Calculated properties

| Formula | Symmetry | experimental value | Theory | Atomic volume [A^3/atom] |
|---|---|---|---|---|
| LuHf2O4N | Cmcm | - | HSE06 | 14.3 |
| Ir₂CuGa₃ | C2, #5 | - | r²SCAN | 13.8 |
| RbSnBr₂Cl | Pnma, #62 | - | HSE06 | 36.0 |
| (CH4)8(CS2) | C2 | - | r²SCAN+rVV10 | 9.9 |
| FePt4Ga3 | R3 | - | r²SCAN | 14.8 |
| Hf₂GeTe₂ | Pnma, #62 | - | r²SCAN+D4 | 23.8 |
| Pd2RhSbTe2 | Pnma | - | PBEsol | 20.4 |
| Hf21TlGeC14Sb13 | R3 | - | r²SCAN | 20.7 |
| ZrSeS | F-43m, #216 | - | r²SCAN+rVV10 | 24.8 |
| Co₂PdO₄ | P-3m1, #164 | - | r²SCAN | 10.2 |
| LaNdO₃ | P3m1, #156 | - | HSE06 | 15.9 |
| Nd₂O₃ | R-3c, #167 | Nd2O3 (P321): volume = 15.35 Å³/atom (diffraction) | r²SCAN | 16.7 |